HPbSeCl (space group C2/m), +1.5% biaxial strain in the (001) plane by r²SCAN+rVV10 → length of lattice vector a 11.23 Å, b-axis lattice constant 4.348 Å, unit-cell parameter c 8.815 Å, calculated density 5.488 g/cc, mean nearest-neighbour (NN) spacing 2.116 Å, min. Pb–1NN distance 2.765 Å
1T-hafnium ditelluride (space group P-3m1), at a pressure of 0.5 GPa by r²SCAN+D3(BJ) → length of lattice vector a 3.957 Å, unit-cell parameter c 6.686 Å, calculated density 7.943 g/cc, mean nearest-neighbour (NN) spacing 2.876 Å, min. Hf–1NN distance 2.876 Å, longest center-to-vertex distance in the Hf coordination polyhedron 2.876 Å; vs measured: HfTe2 (hexagonal, P-3m1) at ambient pressure: a = 3.95, c = 6.66 Å
GaAl3N2P2 (space group P3m1) by r²SCAN → length of lattice vector a 3.503 Å, unit-cell parameter c 11.54 Å, calculated density 3.259 g/cc, mean nearest-neighbour (NN) spacing 2.062 Å
ordered Hf0.5Zr0.5S2 (space group C2/m) by r²SCAN+D3(BJ) → length of lattice vector a 12.13 Å, b-axis lattice constant 3.648 Å, unit-cell parameter c 6.320 Å, calculated density 4.800 g/cc, mean nearest-neighbour (NN) spacing 2.540 Å, cell angle beta (conventional cell) 100.0 deg
NbAg4 (space group I4/m), -3% biaxial strain in the (001) plane by r²SCAN → length of lattice vector a 6.222 Å, unit-cell parameter c 4.366 Å, calculated density 10.30 g/cc, mean nearest-neighbour (NN) spacing 2.773 Å, min. Nb–1NN distance 2.791 Å, longest center-to-vertex distance in the Nb coordination polyhedron 2.932 Å
VInSbF6 (space group P3), biaxial ε_∥ = +1%, (0001) plane by r²SCAN+rVV10 → length of lattice vector a 5.901 Å, unit-cell parameter c 4.784 Å, calculated density 4.622 g/cc, mean nearest-neighbour (NN) spacing 2.080 Å, min. V–1NN distance 2.034 Å, longest center-to-vertex distance in the V coordination polyhedron 2.154 Å
La2Ge2Se (space group R-3m) by r²SCAN → length of lattice vector a 4.355 Å, unit-cell parameter c 23.81 Å, calculated density 6.393 g/cc, mean nearest-neighbour (NN) spacing 2.900 Å, min. La–1NN distance 3.147 Å, longest center-to-vertex distance in the La coordination polyhedron 3.349 Å
Y-Pd-Al compound YPd2Al (space group P6_3/mmc), at a pressure of 9 GPa by r²SCAN → length of lattice vector a 4.264 Å, unit-cell parameter c 8.874 Å, calculated density 7.812 g/cc, mean nearest-neighbour (NN) spacing 2.644 Å, min. Y–1NN distance 2.885 Å, longest center-to-vertex distance in the Y coordination polyhedron 2.934 Å; vs measured: YPd2Al (P63/mmc) at ambient pressure: a = 4.339, c = 9.105 Å (single crystal, single-crystal X-ray diffraction)
ordered Mg0.5Zn0.5S (space group P-4m2) by r²SCAN → length of lattice vector a 3.896 Å, unit-cell parameter c 5.541 Å, calculated density 3.037 g/cc, mean nearest-neighbour (NN) spacing 2.372 Å, min. Zn–1NN distance 2.352 Å, longest center-to-vertex distance in the Zn coordination polyhedron 2.352 Å
Sc2GaAl3N6 (space group P3m1) by r²SCAN → length of lattice vector a 3.000 Å, unit-cell parameter c 14.60 Å, calculated density 4.736 g/cc, mean nearest-neighbour (NN) spacing 2.094 Å
ordered Sr0.5Ca0.5YAu2Zn2 (space group C2/m), biaxial ε_∥ = +2.4%, (001) plane by r²SCAN → length of lattice vector a 17.39 Å, b-axis lattice constant 4.629 Å, unit-cell parameter c 7.717 Å, calculated density 8.231 g/cc, mean nearest-neighbour (NN) spacing 2.773 Å, min. Zn–1NN distance 2.581 Å
cesium magnesium silver sulfide (CsMgAgS2) (space group Cmme), biaxial ε_∥ = -1.5%, (010) plane by HSE → length of lattice vector a 6.194 Å, b-axis lattice constant 14.50 Å, unit-cell parameter c 6.169 Å, calculated density 3.946 g/cc, mean nearest-neighbour (NN) spacing 2.630 Å, min. S–1NN distance 2.372 Å
potassium lanthanum ruthenium oxide (K2LaRuO6) (space group Fm-3m) by r²SCAN → length of lattice vector a 8.489 Å, calculated density 4.498 g/cc, mean nearest-neighbour (NN) spacing 2.153 Å
B2AsSb (space group R3m), +2.4% biaxial strain in the (0001) plane by r²SCAN → length of lattice vector a 3.644 Å, unit-cell parameter c 17.36 Å, calculated density 5.448 g/cc, mean nearest-neighbour (NN) spacing 2.144 Å, min. As–1NN distance 2.065 Å, longest center-to-vertex distance in the As coordination polyhedron 2.203 Å
CN (space group Pnnm) by r²SCAN → length of lattice vector a 3.933 Å, b-axis lattice constant 5.292 Å, unit-cell parameter c 2.363 Å, calculated density 3.513 g/cc, mean nearest-neighbour (NN) spacing 1.426 Å, mean C–neighbor distance (4 nearest neighbors) 1.481 Å; vs measured: a = 3.935 Å (single crystal, synchrotron single-crystal XRD, on the paper's own axes)
Ga3AlPSb3 (space group Pmm2) by r²SCAN → length of lattice vector a 4.220 Å, b-axis lattice constant 4.228 Å, unit-cell parameter c 11.93 Å, calculated density 4.936 g/cc, mean nearest-neighbour (NN) spacing 2.563 Å
Cu2FeI4 (space group I-42m) by HSE → length of lattice vector a 6.158 Å, unit-cell parameter c 12.20 Å, calculated density 4.957 g/cc, mean nearest-neighbour (NN) spacing 2.648 Å
BiInSb2Te6 (space group Cm) by r²SCAN+D3(BJ) → length of lattice vector a 20.86 Å, b-axis lattice constant 4.306 Å, unit-cell parameter c 7.409 Å, calculated density 6.704 g/cc, mean nearest-neighbour (NN) spacing 2.978 Å, cell angle beta (conventional cell) 97.15 deg
ordered Cd0.25Hg0.75Te0.25Se0.75 (space group Cm) by r²SCAN → length of lattice vector a 8.872 Å, b-axis lattice constant 8.868 Å, unit-cell parameter c 7.672 Å, calculated density 7.266 g/cc, mean nearest-neighbour (NN) spacing 2.686 Å, cell angle beta (conventional cell) 125.2 deg
KH2N (space group P21/m) by r²SCAN → length of lattice vector a 4.553 Å, b-axis lattice constant 3.753 Å, unit-cell parameter c 6.170 Å, calculated density 1.745 g/cc, mean nearest-neighbour (NN) spacing 1.454 Å, cell angle beta (conventional cell) 95.83 deg; vs measured: a = 4.586, b = 3.904, c = 6.223 Å (on the paper's own axes), density 1.64 g/cm³ (298 K)
ScSb3Se4Te2 (space group Cm) by r²SCAN+D3(BJ) → length of lattice vector a 19.93 Å, b-axis lattice constant 4.031 Å, unit-cell parameter c 7.257 Å, calculated density 5.625 g/cc, mean nearest-neighbour (NN) spacing 2.736 Å, cell angle beta (conventional cell) 96.30 deg
Ga2B3P5 (space group Imm2) by r²SCAN → length of lattice vector a 3.436 Å, b-axis lattice constant 17.56 Å, unit-cell parameter c 4.876 Å, calculated density 3.688 g/cc, mean nearest-neighbour (NN) spacing 2.040 Å
Ni-Pt-Pd-Bi compound NiPtPd8Bi2 (space group C2/m) by r²SCAN → length of lattice vector a 9.342 Å, b-axis lattice constant 8.553 Å, unit-cell parameter c 4.913 Å, calculated density 13.11 g/cc, mean nearest-neighbour (NN) spacing 2.785 Å, cell angle beta (conventional cell) 100.6 deg
Sr-Ag compound SrAg5 (space group F-43m), at a pressure of 2 GPa by r²SCAN → length of lattice vector a 7.870 Å, calculated density 8.543 g/cc, mean nearest-neighbour (NN) spacing 2.932 Å, min. Sr–1NN distance 3.265 Å, longest center-to-vertex distance in the Sr coordination polyhedron 3.408 Å, ΔV/V_0 -2.643 %; vs measured: SrAg5 (hexagonal, P6/mmm) at ambient pressure: density 8.16 g/cm³
plumbic chloride (space group I-42m), at a pressure of 6 GPa by HSE06+D3 → length of lattice vector a 4.894 Å, unit-cell parameter c 10.07 Å, calculated density 4.808 g/cc, mean nearest-neighbour (NN) spacing 2.353 Å, min. Cl–1NN distance 2.353 Å, longest center-to-vertex distance in the Cl coordination polyhedron 2.353 Å
lanthanum palladium zinc germanide (LaPdZnGe2) (space group I-4m2) by r²SCAN → length of lattice vector a 4.266 Å, unit-cell parameter c 10.63 Å, calculated density 7.829 g/cc, mean nearest-neighbour (NN) spacing 2.683 Å
TiPtS2Se2 (space group P-3m1) by r²SCAN+D3(BJ) → length of lattice vector a 3.569 Å, unit-cell parameter c 11.21 Å, calculated density 6.247 g/cc, mean nearest-neighbour (NN) spacing 2.470 Å
Ba3SrTa2O9 (space group P-3m1) by HSE → length of lattice vector a 5.943 Å, unit-cell parameter c 7.625 Å, calculated density 7.158 g/cc, mean nearest-neighbour (NN) spacing 2.172 Å, min. Sr–1NN distance 2.392 Å, longest center-to-vertex distance in the Sr coordination polyhedron 2.392 Å; vs measured: a = 5.95, c = 7.47 Å (powder)
SnCl3Br (space group Pmn2_1) by HSE06+D3 → length of lattice vector a 8.086 Å, b-axis lattice constant 6.926 Å, unit-cell parameter c 6.576 Å, calculated density 2.750 g/cc, mean nearest-neighbour (NN) spacing 2.322 Å, min. Cl–1NN distance 2.294 Å
Cr-Mo-Fe compound Cr2MoFe (space group R-3m) by GGA-PBEsol → length of lattice vector a 4.109 Å, unit-cell parameter c 9.975 Å, calculated density 8.735 g/cc, mean nearest-neighbour (NN) spacing 2.488 Å
indium aluminum phosphide (InAl2P3) (space group P3m1), at a pressure of 2 GPa by r²SCAN → length of lattice vector a 3.936 Å, unit-cell parameter c 9.668 Å, calculated density 3.350 g/cc, mean nearest-neighbour (NN) spacing 2.373 Å, min. P–1NN distance 2.334 Å, longest center-to-vertex distance in the P coordination polyhedron 2.532 Å
rhombohedral perovskite LaCuO3, +1.2% strain applied along the [0001] axis by r²SCAN → length of lattice vector a 5.466 Å, unit-cell parameter c 13.33 Å, calculated density 7.232 g/cc, mean nearest-neighbour (NN) spacing 2.053 Å, min. Cu–1NN distance 1.946 Å, longest center-to-vertex distance in the Cu coordination polyhedron 1.946 Å; vs measured: unstrained LaCuO3 (trigonal, R-3c): a = 5.499, c = 13.217 Å